First-principles data

SevenNet-l3i5+D3(BJ) (machine-learned potential) gives LaHBrI (No. 160) (under 1 GPa pressure) (remark: without LO-TO splitting) a highest Γ-point phonon frequency of 1038 cm-1. MACE-MPA-0 (machine-learned potential) gives NiZrO₃ (No. 148) (+1.5% biaxial strain parallel to (101̄0)) (remark: without LO-TO splitting) a highest Γ-point phonon frequency of 611 cm-1. HISS predicts that LuInSe₂ (No. 160) (-1% biaxial strain parallel to (0001)) (remark: without LO-TO splitting) has a highest Γ-point phonon frequency of 174 cm-1. PBEsol gives BaCaAg2P2 (P-3m1) (remark: without LO-TO splitting) a highest Γ-point phonon frequency of 252 cm-1. r2SCAN predicts that ScCoFeGe2 (I-4m2) (remark: without LO-TO splitting) has a highest Γ-point phonon frequency of 346 cm-1. PET-OMAD-S (machine-learned potential) predicts that Hg₆STe₅ (No. 21) (remark: without LO-TO splitting) has a highest Γ-point phonon frequency of 227 cm-1. PBEsol gives Pd₂AuIn₂ (No. 156) (remark: without LO-TO splitting) a highest Γ-point phonon frequency of 208 cm-1. MACE-MPA-0 (machine-learned potential) gives PbBi₂HfO₆ (No. 146) (remark: without LO-TO splitting) a highest Γ-point phonon frequency of 561 cm-1. PBEsol gives Ge₅C₃ (No. 8) (+1% biaxial strain parallel to (001)) (remark: without LO-TO splitting) a highest Γ-point phonon frequency of 943 cm-1. PBEsol predicts that RhNiCuAl₃ (No. 38) (remark: without LO-TO splitting) has a highest Γ-point phonon frequency of 377 cm-1. MACE-MPA-0 (machine-learned potential) gives B19 TiAu (remark: without LO-TO splitting) a highest Γ-point phonon frequency of 190 cm-1. PBEsol gives TaRhIrAl (No. 47) (remark: without LO-TO splitting) a highest Γ-point phonon frequency of 316 cm-1. PBEsol gives Pb₂Ge₃C (No. 8) (remark: without LO-TO splitting) a highest Γ-point phonon frequency of 598 cm-1. PET-OMat-S (machine-learned potential) gives KSbTe₂ (No. 99) (remark: without LO-TO splitting) a highest Γ-point phonon frequency of 198 cm-1. PBEsol predicts that ordered Mg₀.₄Cd₀.₆Se₀.₂S₀.₈ (No. 8) (remark: without LO-TO splitting) has a highest Γ-point phonon frequency of 345 cm-1. PBEsol predicts that SnGe₈Si₃ (No. 156) (remark: without LO-TO splitting) has a highest Γ-point phonon frequency of 383 cm-1. PBEsol gives GeCu2O4 (C2/c) (-1.2% uniaxial strain along [100]) (remark: without LO-TO splitting) a highest Γ-point phonon frequency of 735 cm-1. r2SCAN gives BaBi₂Al₂O₇ (No. 155) (+0.75% biaxial strain parallel to (0001)) (remark: without LO-TO splitting) a highest Γ-point phonon frequency of 943 cm-1. r2SCAN predicts that InB₅P₄As₂ (No. 156) (remark: without LO-TO splitting) has a highest Γ-point phonon frequency of 790 cm-1. WC gives KAsF₆ (No. 148) (remark: without LO-TO splitting) a highest Γ-point phonon frequency of 660 cm-1. r2SCAN gives chalcopyrite BeGeN₂ (remark: without LO-TO splitting) a highest Γ-point phonon frequency of 782 cm-1. Experimentally, unstrained Cu2ZnSnS4 (I-4) has a highest zone-centre phonon of 352 cm⁻¹ (single crystal, polarised Raman scattering). r2SCAN gives Cu₂ZnSnS₄ (No. 111) (-1.2% biaxial strain parallel to (001)) (remark: without LO-TO splitting) a highest Γ-point phonon frequency of 334 cm-1. HSE06 gives B3AlN2As2 (Cm) (remark: without LO-TO splitting) a highest Γ-point phonon frequency of 924 cm-1. r2SCAN predicts that La₂AsTe (No. 166) (+0.5% biaxial strain parallel to (112̄0)) (remark: without LO-TO splitting) has a highest Γ-point phonon frequency of 169 cm-1. PBEsol predicts that PtAg₂Cu₃ (No. 10) (remark: without LO-TO splitting) has a highest Γ-point phonon frequency of 235 cm-1. PBEsol predicts that ZrSc₇Sb₄ (No. 121) (remark: without LO-TO splitting) has a highest Γ-point phonon frequency of 280 cm-1. MACE-MPA-0 (machine-learned potential) gives antiperovskite Ti₃InN (uniaxial strain ε = +3% along [001]) (remark: without LO-TO splitting) a highest Γ-point phonon frequency of 367 cm-1. r2SCAN predicts that KO₂Cl (No. 63) (remark: without LO-TO splitting) has a highest Γ-point phonon frequency of 827 cm-1. PBEsol gives wolframite-type ScNbO4 (P2/c) (+1% uniaxial strain along [001]) (remark: without LO-TO splitting) a highest Γ-point phonon frequency of 805 cm-1. HSE06 gives Sr₃NF₃ (No. 11) (using the Ba₃NF₃ cell parameters) (remark: without LO-TO splitting) a highest Γ-point phonon frequency of 416 cm-1. PBEsol predicts that ordered Ba₀.₂₅Sr₀.₇₅Te (No. 65) (remark: without LO-TO splitting) has a highest Γ-point phonon frequency of 140 cm-1. GAM predicts that CaZn₂In (No. 123) (using the CaAu₂In cell parameters) (remark: without LO-TO splitting) has a highest Γ-point phonon frequency of 206 cm-1.